MoTi3N2 in Imm2
functional: r2SCAN
a-axis lattice constant: 4.171 angstrom
cell parameter along the b axis: 4.175 angstrom
unit-cell edge length c: 8.592 angstrom
crystallographic density D_x: 5.940 g/cm3
average nearest-neighbour interatomic distance: 2.026 angstrom
smallest interatomic separation: 1.983 angstrom

IrCo2Pt in I-4m2, (100) surface, 3.7 Å film
functional: PBEsol
remark: doubtful
total magnetic moment per atom: 1.19 μ_B/atom

HfTiC2 in P4/mmm
functional: PBEsol
a-axis lattice constant: 3.170 angstrom
unit-cell edge length c: 4.468 angstrom
crystallographic density D_x: 9.259 g/cm3
average nearest-neighbour interatomic distance: 2.234 angstrom
smallest interatomic separation: 2.234 angstrom

alpha-quartz GeO2, (0001)-oriented surface, 7.7 Å film
functional: HSE06@PBE
calculated VBM–CBM gap: 4.32 eV
measured: bulk GeO2 (hexagonal, quartz type, P3121): band gap 6.6 eV

Bi3Ga4Sb in I4mm
functional: PBE
near-Fermi-level density of states (DOS, window half-width ≈ 0.4 eV): 0.341 states/eV per atom

rutile CrO2, (001)-oriented surface, 7.2 Å film
functional: PBE
E_vac − E_F: 6.02 eV

Nb2TaN3 in Amm2, (010)-oriented surface, 4.4 Å film
functional: rev-vdW-DF2
near-Fermi-level density of states (DOS, window half-width ≈ 0.2 eV): 0.974 states/eV per atom

LiNbO3-type TaLiO3
functional: HSE06
calculated maximum bandgap in the neighbourhood of the Fermi energy: 5.269 eV
calculated ε(lowest unoccupied) − ε(highest occupied): 5.269 eV
measured: band gap 4.53 eV (powder, diffuse reflectance)

PdBi in P63/mmc, (10-10)-oriented surface, 7.4 Å film
functional: PBE
near-Fermi-level density of states (DOS, window half-width ≈ 0.2 eV): 0.783 states/eV per atom

FeNaAs in P4/nmm, (100)-oriented surface, 7.9 Å film
functional: r2SCAN
remark: doubtful
E_vac − E_F: 3.16 eV
measured: FeNaAs (P4/nmm): work function 2.45 eV (on the (001) face, by laser photoemission, on a cleaved crystal)

Ti3NbC4 in Pmmm
functional: PET-OMAD-S (machine-learned potential)
formation energy: -0.89 eV per atom

MnP-type PdGe in Pnma
functional: PBEsol
volume: 15.8 Å³ per atom
measured: volume 15.75 Å³/atom (diffraction)

ordered Na0.5Li0.5O2 in P2/m
functional: PBEsol
near-Fermi-level density of states (DOS, window half-width ≈ 0.2 eV): 0.902 states/eV per atom
shear modulus (VRH average): 14.22 GPa
E_VRH: 38.70 GPa

thortveitite (Sc2Si2O7)
functional: LDA
volume: 11.2 Å³ per atom
measured: volume 11.47 Å³/atom (diffraction)

β-NaS, (11-20)-oriented surface, 11.3 Å film
functional: HSE06@PBE
conduction band minimum below the vacuum level: 2.60 eV

CuNaK4Sb2 in R-3m
functional: PBEsol
volume: 34.0 Å³ per atom

Au3RbK2Sb2 in R3m
functional: PBEsol
longitudinal sound velocity v_l (polycrystalline): 2.208 km/s
polycrystalline shear wave velocity: 1.136 km/s
θ_D from the mean sound velocity: 121.1 K

Cu3SbSe4 in I-42m, Si substituting for Sb, 1 in 4
functional: PBE+D3(BJ)
near-Fermi-level density of states (DOS, window half-width ≈ 0.4 eV): 0.411 states/eV per atom

MoBiN3 in P4mm
functional: rev-vdW-DF2
volume: 14.3 Å³ per atom

Cs2FCl in P4/mbm
functional: PBEsol
mean high-frequency relative permittivity: 2.701
n_avg (long-wavelength limit, mean over directions): 1.644
refractive index difference n_e − n_o: 0.025

BiPtHf in I4mm, (110)-oriented surface, 9.7 Å film
functional: WC
E_vac − E_F: 4.07 eV

PbSe in Cmcm, sheet, 3 layers
functional: PBE
conduction band minimum below the vacuum level: 3.32 eV
measured: PbSe (Fm-3m): electron affinity 4.2 eV

Ge3N4 in I-43d, antimony substitutional on germanium, 1 in 12
functional: PBE
a-axis lattice constant: 6.960 angstrom
mean dopant-site bond length (CN = 4): 2.087 angstrom
relative change in mean atomic volume: 3.802 %

IrRe3 in I4/mmm, (100)-oriented surface, 7.7 Å film
functional: PBE
remark: doubtful: it includes the strain energy of another functional's geometry
surface energy per unit area: 3.71 J/m²

alpha-cristobalite SiO2 in P41212
functional: PBEsol
formation energy: -2.88 eV per atom
measured: formation enthalpy -909.5 kJ/mol, or -3.142 eV/atom (α-cristobalite, 298 K)

Mg4H2O5 in P-3m1, sheet, 2 layers
functional: PBE+D3(BJ)
calculated smallest direct gap: 2.642 eV

SnSiGe2O8 in P-1
functional: rigid-ion Morse (force field)
polycrystalline shear wave velocity: 4.907 km/s
θ_D from the mean sound velocity: 761.9 K

sphalerite-type CdTe, neutral tellurium vacancy, 32-atom cell
functional: PBEsol
mean outward displacement of first-shell atoms from the defect site: -0.131 angstrom
largest displacement of a host atom: 0.902 angstrom

SnSb in P4/mmm, (100) surface, 15.5 Å film
functional: PBE
calculated VBM–CBM gap: 0.00 eV
measured: bulk SnSb (alloy, R-3m): band gap 0 eV (metallic, no gap)

ordered Zr0.5Hf0.5O2 in I-4m2, (100)-oriented surface, 8.1 Å film
functional: PBEsol
conduction band minimum below the vacuum level: 2.92 eV

NbTaO5 in P-1
functional: PBEsol
remark: doubtful
CBM effective mass: 1.54 mₑ

Pt3Ni4 in C2/m, (100) surface, 16.0 Å film
functional: PBE
total magnetic moment per atom: 0.57 μ_B/atom